First-principles data

Ti5SnGa2O2 in Amm2
functional: HSE12s
volume: 15 Å³/atom

ordered Mg0.25Cd0.75O in Pmmm, +3% equibiaxial strain in (001), other strain components zero
functional: DFT-HSE06
mean distance to the nearest neighbour: 2.302 Å
shortest distance from Cd to its first shell of neighbours: 2.317 Å
longest distance from Cd to its first shell of neighbours: 2.453 Å

ZnBi2S4 in P-3m1
functional: B1WC
calculated band gap: 1.1 eV

SiSe2 in P2_1/c, -1% [010] uniaxial strain
functional: DFT-r2SCAN
volume: 27 Å³/atom
measured: unstrained SiSe2 (Ibam): volume = 28.28 Å³/atom (diffraction)

Al3Ga4N4As3 in Imm2
functional: optB88-vdW
remark: doubtful: it includes the strain energy of another functional's geometry
formation energy: -0.6 eV/atom

Sn2AgAuPd in P3m1
functional: DFT-PBEsol
lowest optical phonon at the zone centre (negative if imaginary): 46.22 cm⁻¹

NiAuP in P4/nmm
functional: WC
density of states within about 0.2 eV of the Fermi level: 0.675 states/eV per atom

CdK2H4 in I4/mmm
functional: LAK
remark: doubtful
hole mass (harmonic mean over directions): 0.431 m_e

bromellite (BeO), -2.4% [1-100] uniaxial strain
functional: DFT-HSE06
lattice constant a: 2.644 Å
lattice constant c: 4.376 Å
density: 3.088 g/cm³
mean distance to the nearest neighbour: 1.621 Å
shortest distance from Be to its first shell of neighbours: 1.621 Å
longest distance from Be to its first shell of neighbours: 1.648 Å
measured: unstrained BeO (P63mc): density = 3000 kg/m³, or 3 g/cm³ (300 K); unstrained BeO (alpha, P63mc): a = 2.698, c = 4.377 Å (298 K)

Ag4Pd2Ti in C2/m, +1% strain along the [010] axis, no transverse cell relaxation
functional: DFT-r2SCAN
density of states within about 0.2 eV of the Fermi level: 0.454 states/eV per atom

CoAuNa2O4 in Pm
functional: PET-OMat-S+D3(BJ) (machine-learned potential)
volume: 14 Å³/atom

Pb5GaMn6Zr in P-6m2
functional: HSE12s
remark: not the ground state
net magnetic moment: 1.9 μB/atom

IrTa7 in Pm-3
functional: DFT-PBEsol
volume: 17 Å³/atom

Sn3TiS8 in P3m1, -2% [1-100] uniaxial strain
functional: MVS
calculated smallest direct gap: 0.781 eV

HgGa4As4S in R3m, -1.2% biaxial strain in the (10-10) plane
functional: DFT-PBEsol
volume: 23 Å³/atom

Al4CdSe7 in C2/c
functional: DFT-HSE06
calculated band gap: 1.8 eV